First-principles data

When NaVSi$_2$O$_6$ pyroxene is calculated with r2SCAN+U, at 300 K with vibrations, the V/N is 11 Å^3/atom. Experimentally, it has a volume of 10.70 Å³/atom (diffraction).

When B3 beryllium telluride (structure relaxed at the r²SCAN level) is calculated with evGW0, the calculated lowest direct bandgap is 5.18 eV. Measurements on it find a smallest direct gap of 4.1 eV (298 K).

We ran AM05 on AlB2-type chromium diboride (remark: in its own antiferromagnetic order) and found that its magnetic moment is 0.0 μB/atom.

We ran revTPSS on terbium tetraboride (space group P4/mbm, #127) and found that its aggregate shear modulus is 155 GPa, its polycrystalline Young's modulus E is 364 GPa, its isotropic Poisson's ratio is 0.176, its elastic constant C$_{11}$ is 463 GPa, its elastic constant C$_{12}$ is 80.5 GPa and its elastic constant C$_{13}$ is 36.9 GPa.

We ran PBE+D3 on rhodium metal and found that its elastic constant C$_{33}$ is 450 GPa, its elastic constant C$_{44}$ is 206 GPa and its elastic constant C$_{66}$ is 206 GPa. In experiments on it, the C44 is 184 GPa (single crystal).

When tetragonal dimanganese antimonide (space group P4/nmm, #129) is calculated with RPBE, the ΔE$_f$ is 0.0 eV per atom. Experimentally, it has a formation enthalpy of -7.8 kcal/mol, or -0.113 eV/atom (298 K).

When mercury(I) fluoride (space group I4/mmm, #139) is calculated with vdW-DF3-opt2, the ΔE$_f$ is -1.3 eV per atom. Measurements on HgF (I4/mmm) find a formation enthalpy of -485.34 kJ/mol for Hg2F2 (298 K).

We ran r²SCAN on Li$_2$SO$_4$·H$_2$O (space group P2$_1$, #4) and found that its ΔE$_f$ is -1.7 eV per atom. Experiment gives Li2SO4·H2O (P21) a formation enthalpy of -411.57 kcal/mol for Li2SO4(H2O) (298 K).

When cerussite (PbCO3) (space group Pnma) is calculated with PET-OMATPES (a learned potential that was trained on r2SCAN), at its own relaxed structure and not DFT's, the ΔE$_f$ is -1.5 eV per atom. Experimentally, PbCO3 (Pnma) has a formation enthalpy of -699.2 kJ/mol, or -1.449 eV/atom (cerussite, 298.15 K).

We ran r2SCANh on FeB-type YNi and found that its V/N is 20 Å^3/atom. Experimentally, YNi (Pnma) has a volume of 20.34 Å³/atom (diffraction).

When CeSn3 (space group Pm-3m) is calculated with r2SCAN+rVV10, the ΔE$_f$ is -0.6 eV per atom. Experimentally, it has a formation enthalpy of -49.08 kcal/mol (AuCu3 type, 298 K, DTA).

We ran r2SCAN, corrected for spin-orbit coupling on D023 hafnium trialuminide (space group I4/mmm, #139) and found that its ΔE$_f$ is -0.4 eV per atom. As measured, it has a formation enthalpy of -148 kJ/mol (give or take 0.021, at 300 K, by direct drop calorimetry).

We ran rev-vdW-DF2 on beta-magnesium molybdate and found that its calculated VBM–CBM gap is 3.6 eV. As measured, it has an optical gap of 4.97 eV (the energy at which the edge's Urbach tails converge, from 100 to 500 K, by optical absorption, on a single crystal).

When AlB2-type zirconium diboride (space group P6/mmm, #191) is calculated with vdW-DF2, the V/N is 11 Å^3/atom. When ZrB2 (P6/mmm) is measured, the volume is 10.18 Å³/atom (diffraction).

When fct iron platinum is calculated with AM05, the unit-cell edge length a is 2.706 angstrom and the c-axis lattice parameter is 3.622 angstrom. Measurements on it find a = 2.722, c = 3.7 Å (diffraction).

When gallium(III) phosphide is calculated with r2SCANh, the unit-cell edge length a is 5.448 angstrom. As measured, GaP (F-43m) has a = 5.451 Å (zincblende, 298 K).

We ran r2SCANh on rock-salt manganese monoxide and found that its calculated VBM–CBM gap is 2.7 eV. In the lab, MnO (Fm-3m) shows a band gap of 3.6 eV (manganosite).

When Tl4CdI6 (space group P4/mnc) is calculated with r2SCAN0, the V/N is 39 Å^3/atom. As measured, it has a volume of 37.12 Å³/atom (diffraction).

When GdIn$_3$ (space group Pm-3m, #221) is calculated with LAK, the V/N is 27 Å^3/atom.

We ran BEEF-vdW on cubic perovskite rubidium cobalt fluoride (remark: the highest polar mode's) and found that its TO phonon frequency at Γ is 301 1/cm.

When β-HfB$_2$O$_5$ is calculated with revPBE+D3, the ΔE$_f$ is -2.7 eV per atom.

When Cs$_2$Ba$_3$(P$_2$O$_7$)$_2$ (space group P2$_1$2$_1$2$_1$, #19) (structure relaxed at the r²SCAN level) is calculated with r2SCAN0, the calculated lowest direct bandgap is 7.66 eV.

We ran BLYP on B2 YAg and found that its ΔE$_f$ is -0.4 eV per atom. In the lab, it shows a formation enthalpy of -53.6 kJ/mol, or -0.278 eV/atom.

We ran vdW-DF3-opt2 on FeAl (space group Pm-3m) and found that its local spin moment on Fe is 0.69 μ_B. When FeAl (Pm-3m) is measured, the ordered moment is 0 μB (for Fe).